Calculated properties

[r2SCAN meta-GGA] La3B2N4 (space group #71): mean on site force constant (La) = 159 N/m, mean on site force constant (B) = 359 N/m, mean on site force constant (N) = 221 N/m
[r2SCAN meta-GGA] lithium thioantimonite (space group #33) (remark: without LO-TO splitting): highest zone-center phonon frequency = 407 cm⁻¹
[r2SCAN meta-GGA] Cr2Se3 (space group P-31c) (remark: without LO-TO splitting): highest zone-center phonon frequency = 287 cm⁻¹
[r2SCAN meta-GGA] AuRb3Si4 (space group #59), at T = 300 K: lattice thermal conductivity (a) = 0.57 W/(m K), lattice thermal conductivity (b) = 0.44 W/(m K), lattice thermal conductivity (c) = 0.88 W/(m K)
[r2SCAN+U] InNiF6 (space group #2) (remark: without LO-TO splitting): highest zone-center phonon frequency = 596 cm⁻¹
[r2SCAN meta-GGA] barium titanate (space group #11) (remark: without LO-TO splitting): highest zone-center phonon frequency = 811 cm⁻¹ [lab value: BaTiO3 (P4mm): highest zone-centre phonon = 519 cm⁻¹ (polycrystal, Raman)]
[HSE06+SOC] LaYO3 (space group Imma), electrons: Seebeck coefficient at 900 K (doping 1e+18 per cm³) = -621 μV/K, Seebeck coefficient at 900 K (doping 1e+19 per cm³) = -423 μV/K, Seebeck coefficient at 900 K (doping 1e+20 per cm³) = -234 μV/K, Seebeck coefficient at 900 K (doping 1e+21 per cm³) = -103 μV/K
[r2SCAN+U] Co2AlO4 (space group Imma): formation energy = -2.07 eV per atom
[r2SCAN meta-GGA] LuInO3 (space group P63cm), at 300 K: lattice thermal conductivity (a) = 8.8 W/(m K), lattice thermal conductivity (b) = 8.8 W/(m K), lattice thermal conductivity (c) = 11 W/(m K)
[HSE06 hybrid DFT] SmTlSe2 (space group #166): electronic permittivity = 7.26, refractive index = 2.70, birefringence = 0.091, reflectance below the gap = 0.210, electronic polarisability = 19.1 Å³ per formula unit
[r2SCAN+SOC] InSbS (space group #12), p-type carriers (remark: The undoped crystal's own electrons and holes change the coefficient by 10 μV/K or more up to 10¹⁸ per cm³ at 900 K, and the second set's often at heavier doping and lower temperature too. Those values hang on the gap, and on giving electrons and holes the same relaxation time. r2SCAN usually makes a gap too narrow. HSE06 gives these bands a gap of 1.34 eV): Seebeck coefficient at 300 K (doping 1e+18 per cm³) = 485 μV/K, Seebeck coefficient at 300 K (doping 1e+19 per cm³) = 290 μV/K, Seebeck coefficient at 300 K (doping 1e+20 per cm³) = 119 μV/K, Seebeck coefficient at 300 K (doping 1e+21 per cm³) = 34 μV/K
[r2SCAN+SOC] ZrAg2TeO6 (space group #148), p-type carriers: Seebeck coefficient at 900 K (doping 1e+18 per cm³) = 884 μV/K, Seebeck coefficient at 900 K (doping 1e+19 per cm³) = 686 μV/K, Seebeck coefficient at 900 K (doping 1e+20 per cm³) = 488 μV/K, Seebeck coefficient at 900 K (doping 1e+21 per cm³) = 291 μV/K